Within GGA-PBEsol, Co3NiSi8 (Cmmm) (at 10 gigapascals) is found to have a N(E) within ~0.4 eV of E_F of 0.241 states/eV per atom.
PdCoSi (P-62m) was studied in GGA-PBEsol, where its N(E) within ~0.2 eV of E_F equals 0.854 states/eV per atom.
Within DFT-LDA, ZrHfSiO6 (P2) (+3% uniaxial strain along [010]) is found to have an electron band mass of 0.61 m₀.
Within GGA-PBEsol, InBNSb (R3m) (-0.75% axial strain in the [11-20] direction) is found to have a mean ε_trans of 0.179 %.
Sr2ZrHfO6 (P4/mcc) was studied in GGA-PBEsol, where its average volume per atom equals 14 Å³/atom.
η2-AlCu (C2/m) (+1.6% uniaxial deformation along [100], cell otherwise fixed) was studied in PET-OMAD-S (machine-learned potential), where its strain-induced change in total energy equals 1.887 meV atom⁻¹ and its uniaxial normal stress (compression negative) equals 2.738 GPa.
Within GGA-PBEsol, MgZn3O4 (P3m1) (+4.5% uniaxial strain along [0001], other dimensions held) is found to have a lowest zone-center optical phonon frequency (negative if imaginary) of 76.28 cm^-1.
A nanosheet of GeYSbSe4 (in the unit cell of GeBiSbSe4) was studied in rev-vdW-DF2, where its electron affinity equals 4.9 eV.
Within PBE+U, Ag2NiMn3O8 (P6_3mc) is found to have an E_form of -1.3 eV per atom.
Within r²SCAN+rVV10, Mn2FeNbO6 (R3) (remark: not the ground state) is found to have a magnetic moment of 1.1 μB per atom.
Within GGA-PBE, a nanosheet of W2ReS3Se3 (remark: doubtful) is found to have a workfunction of 3.9 eV.
Within GGA-PBE, Al3As2Sb (P3m1) is found to have a lowest zone-center optical phonon frequency (negative if imaginary) of 53.31 cm^-1.
Within GGA-PBEsol, NbAlN2 (P-3m1) (+2.4% (0001) biaxial strain) is found to have a N(E) within ~0.2 eV of E_F of 0.294 states/eV per atom and an average Fermi velocity of 4.304 10⁵ m/s.
Within GGA-PBEsol, Al4SbPAs2 (Pm) (-2% biaxial strain in the (001) plane) is found to have a lattice constant a of 6.899 Å, a unit cell dimension b of 3.982 Å, a c of 7.104 Å, a density of 3.692 g/cc, a mean nearest-neighbour distance of 2.429 Å and a minimum first-shell distance around Sb of 2.562 Å.
Within GGA-PBE, bcc Pb is found to have an average volume per atom of 32 Å³/atom. As measured, Pb (Fm-3m) has a volume of 30.32 Å³/atom (diffraction).
SnGeSe4 (P-3m1) was studied in MACE-MPA-0 (machine-learned potential) (remark: doubtful: it includes the strain energy of another functional's geometry), where its E_form equals -0.2 eV per atom.
BaHF (F-43m) (in the unit cell of SrHF) was studied in DFT-LDA, where its theoretical E_g^dir equals 3.404 eV.
Within SevenNet-l3i5 (machine-learned potential), Ta2V3C5 (P-6m2) is found to have a lowest zone-center optical phonon frequency (negative if imaginary) of 57.20 cm^-1.
MoAl3 (I4/mmm) was studied in r²SCAN (remark: without LO-TO splitting), where its highest optical phonon frequency at Γ equals 389 cm^-1.
D03 Fe3Al was studied in GGA-PBE, where its magnetic moment equals 1.5 μB per atom. Experimentally, it has a saturation moment per atom of 1.3 μB.
MgMnTe2 (Cm) (+0.75% uniaxial strain along [001]) was studied in GGA-PBEsol, where its average volume per atom equals 31 Å³/atom.
Within GGA-PBE, Pd3Zn3Al2 (Pmm2) (at 6 gigapascals) is found to have an electronic DOS g(E_F) of 0.285 states/eV per atom.
Within PBE+D3(BJ), Nb2W2S5TeSe2 (Pm) (+3.38% [010]/[100] shear strain) is found to have a N(E) within ~0.4 eV of E_F of 0.340 states/eV per atom, a strain-induced change in total energy of 4.621 meV atom⁻¹ and a shearing stress (τ) of 2.183 GPa.
Sb2STe2 (R3m) (at 6 gigapascals) was studied in r²SCAN+rVV10, where its theoretical bandgap energy equals 0.2 eV.
Zr3HfO8 (Pmm2) (-0.75% axial strain in the [100] direction) was studied in GGA-PBEsol (remark: doubtful), where its directionally averaged hole effective mass (harmonic mean) equals 1.191 m₀.
Within GGA-PBE, RhCuAl2 (P4/mmm) ((001)-plane biaxial strain: +2%, cell clamped out of plane) is found to have a N(E) within ~0.2 eV of E_F of 0.357 states/eV per atom, an average Fermi velocity of 6.322 10⁵ m/s, a strain-induced change in total energy of 10.54 meV atom⁻¹ and an average in-plane stress (σ_xx + σ_yy)/2 (tensile > 0) of 6.013 GPa.
Cd5HgTe6 (C2/m) (at 4 gigapascals) was studied in revPBE (remark: doubtful), where its N(E) within ~0.4 eV of E_F equals 0.288 states/eV per atom.
Within GW (G0W0 from PBE), InAlN2 (P3m1) (at 15 gigapascals) is found to have a theoretical bandgap energy of 2.2 eV. Experimentally, Al0.5In0.5N (alloy, wurtzite, P63mc) has an optical gap of 2.56 eV (film, sputtered on sapphire, degenerate n-type 10^20-10^21 cm-3, Burstein-Moss shifted).
MnFeCo3Pt3 (R-3m) was studied in PET-OMat-S (machine-learned potential), where its E_form equals -0.1 eV per atom.
HfPtSi2 (Pmc2_1) (-3.6% (010) biaxial strain) was studied in r²SCAN, where its N(E) within ~0.2 eV of E_F equals 0.429 states/eV per atom, its strain-induced change in total energy equals 22.64 meV atom⁻¹ and its average in-plane stress (σ_xx + σ_yy)/2 (tensile > 0) equals -6.391 GPa.
Within PET-OMat-S (machine-learned potential), Ga4P3As (Cm) is found to have an average volume per atom of 22 Å³/atom.
PbS (Cmcm) (in the unit cell of SnS) was studied in rev-vdW-DF2, where its theoretical bandgap energy equals 0.8 eV. In the lab, unstrained PbS (Fm-3m) shows a band gap of 0.42 eV (300 K).